First-principles data

Task: estimate the MACE-MPA-0 (machine-learned potential) result for rhombohedral CrGeS₂ (space group R3̄m) (remark: not the ground state).
Answer: lowest optical phonon at the zone centre (negative if imaginary) 33.75 cm⁻¹

Q: What does r2SCAN meta-GGA give for rhombohedral BaB₂PbO₆ (space group R3̄) (remark: without LO-TO splitting)?
A: The top optical phonon is 1213 cm-1.

Q: What does HSE06 hybrid DFT give for orthorhombic AlCu (space group Pnma)?
A: The volume is 14.1 Å³/atom.
In experiments on AlCu (C2/m), the volume is 14.03 Å³/atom (diffraction).

Task: estimate the r2SCAN+rVV10 result for orthorhombic AgNiCa (space group Imma).
Answer: volume 18.0 Å³/atom